Task: estimate the PBEsol result for the (11-20) face of Zn2SeS [P3m1] (film thickness 7.8 Å).
Answer: calculated smallest direct gap 2.390 eV

Task: estimate the PBE result for MgZn5O6 [P31m].
Answer: energy of formation -1.65 eV per atom

Q: What does optB88-vdW give for V substituting for W in Mo2WS5Se [P3m1] (1 in 4) (remark: doubtful: it includes the strain energy of another functional's geometry)?
A: The substitution energy is -0.26 eV.

Q: What does PBEsol give for the point defect Si_As in CaMg2As2 [P-3m1] (on 1 of 12 sublattice sites) (remark: doubtful)?
A: The net spin moment of the cell is 0.164 μB and the largest spin moment on one atom is 0.017 μB.

Q: What does r²SCAN+D3(BJ) give for Sb4Se3Te3 [Pm]?
A: The volume is 29.9 Å³ per atom.

Q: What does r²SCAN give for the (111) face of TiGa3 [Pm-3m] (film thickness 11.4 Å)?
A: The density of states within about 0.2 eV of the Fermi level is 0.291 states/eV per atom.

Task: estimate the PBEsol result for the neutral point defect V_Zn in Cd3ZnS4 [P-43m] (supercell size: 32 atoms) (remark: doubtful: the moment doesn't fit the electron count, so bands are partly filled on this k-mesh).
Answer: net spin moment of the cell 0.652 μB and largest spin moment on one atom 0.061 μB

Task: estimate the PBEsol result for Cd4ZnSe3S2 [Cm].
Answer: hole mass (harmonic mean over directions) 0.203 m_e and energy of mixing from Cd4ZnS5 and Cd4ZnSe5 in the Cm structure 7.584 meV/atom

Q: What does PBEsol give for the point defect Pt_Ni in hcp nickel (4.17% Pt doping)?
A: The density of states within about 0.4 eV of the Fermi level is 1.658 states/eV per atom, the spin polarisation near the Fermi level is -66.44 %, the net spin moment of the cell is 14.74 μB and the largest spin moment on one atom is 0.657 μB.

Q: What does rev-vdW-DF2 give for the (11-20) face of Si3C2Sn [P3m1] (film thickness 5.3 Å) (remark: doubtful: it includes the strain energy of another functional's geometry)?
A: The surface energy is 0.92 J/m².

Q: What does r²SCAN give for the point defect Na_Mg in Mg2ZnO3 [P-3m1] (on 1 of 8 sublattice sites)?
A: The lattice constant a is 3.005 Å, the lattice constant c is 7.347 Å, the mean distance from the doped site to its 6 nearest neighbours is 2.226 Å and the change in volume per atom is 1.486 %.

Task: estimate the PBEsol result for the (10-10) face of TiCrP [P-62m] (film thickness 11.0 Å) (remark: doubtful).
Answer: mean distance to the nearest neighbour 2.369 Å, distance between the film's outermost nuclei 9.627 Å and shortest distance between two atoms 2.253 Å

Q: What does rev-vdW-DF2 give for Al substituting for Cd in H2CdO2 [P-3m1] (under +1% of biaxial strain in the (0001) plane (on the ordered crystal's own axes), 1 in 6)?
A: The calculated widest gap near the Fermi level is 1.239 eV and the calculated gap between filled and empty levels is 0.000 eV.
When H2CdO2 (P-3m1) is measured, the band gap is 4.45 eV (nanostructure, 40 nm, optical absorption).

Q: What does PBE+D3(BJ) give for GaAlAsBi [R3m]?
A: The density of states within about 0.2 eV of the Fermi level is 0.090 states/eV per atom.

Task: estimate the PBEsol result for the (100) face of TaZrCu [I4mm] (film thickness 8.6 Å).
Answer: surface energy 2.26 J/m²

Q: What does r²SCAN give for the (001) face of SnGeO4 [P-421m] (film thickness 12.2 Å)?
A: The electron affinity is 5.60 eV.

Q: What does PBEsol give for the (110) face of niobium phosphide [I41md] (film thickness 4.7 Å)?
A: The surface energy is 2.31 J/m².

Task: estimate the MACE-MPA-0 (machine-learned potential) result for CoPt2Ni [Pmmm].
Answer: energy of formation -0.10 eV per atom

Task: estimate the BLYP result for GaAl5 [C2/m] (remark: doubtful: it includes the strain energy of another functional's geometry).
Answer: energy of formation 0.06 eV per atom

Task: estimate the PBEsol result for the (110) face of 3C-silicon carbide (6.2 Å film with H-terminated surfaces).
Answer: calculated smallest direct gap 2.342 eV
When bulk SiC (cubic, F-43m) is measured, the smallest direct gap is 6.0 eV (300 K).

Q: What does PW91 give for the (100) face of Sc2AlN3 [Cmc21] (film thickness 16.0 Å) (remark: doubtful: it includes the strain energy of another functional's geometry)?
A: The surface energy is 1.40 J/m².

Q: What does PBEsol give for HfZrSi2O8 [I-4m2] (remark: doubtful: it includes the strain energy of another functional's geometry)?
A: The energy of formation is -3.27 eV per atom.

Task: estimate the LDA result for HfSeTe [P3m1].
Answer: density of states within about 0.4 eV of the Fermi level 0.213 states/eV per atom

Task: estimate the HSE06 result for a (10-10) film of AlAs (about 14 Å thick, with N for the outermost As).
Answer: electron affinity 3.51 eV